Simulation summary

r2SCAN meta-GGA run on Zr2Mg3 in No. 166, +2% biaxial strain parallel to (0001) finished: atomic volume = 24 Å3/atom
optB88-vdW run on Ta2V in No. 164 finished: atomic volume = 17 Å3/atom
LAK run on Ag (silver), +3% biaxial strain parallel to (111) finished: atomic volume = 20 Å3/atom [experiment: unstrained Ag (Fm-3m): volume 16.87 Å³/atom (diffraction)]
PBE0-1/3+SOC run on Be2MgSeS2 in No. 9 finished: atomic volume = 18 Å3/atom
DFT (PBEsol) run on ordered Ti2P0.5As0.5Bi in No. 10 finished: atomic volume = 19 Å3/atom
HSE06 hybrid DFT run on SnS2 (tin disulfide) in No. 4 finished: atomic volume = 31 Å3/atom
r2SCAN meta-GGA run on CoNb5 in No. 123 finished: atomic volume = 17 Å3/atom
HSE06 hybrid DFT run on Bi2ScS4Br in No. 12 finished: atomic volume = 26 Å3/atom
HSE06 hybrid DFT run on Nb2Pb in I4/mmm finished: atomic volume = 20 Å3/atom
DFT (PBEsol) run on Ag2B in No. 58 finished: atomic volume = 15 Å3/atom
DFT (PBEsol) run on Sn2AgYS4 in No. 10 finished: atomic volume = 22 Å3/atom
DFT-LDA run on InBa2SbO6 in No. 225 finished: atomic volume = 14 Å3/atom
DFT (PBEsol) run on Ti2TaSiC4 in No. 156 finished: atomic volume = 12 Å3/atom
DFT (PBEsol) run on A15 Nb3Sb finished: atomic volume = 18 Å3/atom [experiment: volume 18.24 Å³/atom (diffraction)]
DFT-LDA run on TiSi (titanium monosilicide) in No. 11 finished: atomic volume = 14 Å3/atom
r2SCAN meta-GGA run on ordered Rb0.5K0.5O in No. 15, +0.75% axial strain in the [001] direction finished: atomic volume = 21 Å3/atom